Crystal  Space group  Theory  Result  measured
ReK2Br6  #87  r2SCAN+rVV10  formation energy per atom -1.18 eV/atom  ReK2Br6 (Fm-3m): formation enthalpy = -1036 kJ/mol (single crystal, 298 K)
K2Sr2Mo3O12  P1  DFT-r2SCAN  volume 18.5 Å³ per atom  -
Al2MnO4 spinel  #227  r2SCAN+U  bulk modulus B0 199 GPa  bulk modulus = 200 GPa (single crystal, Brillouin scattering)
OsFeSr2O6  #2  PBE+U  volume 13.1 Å³ per atom  -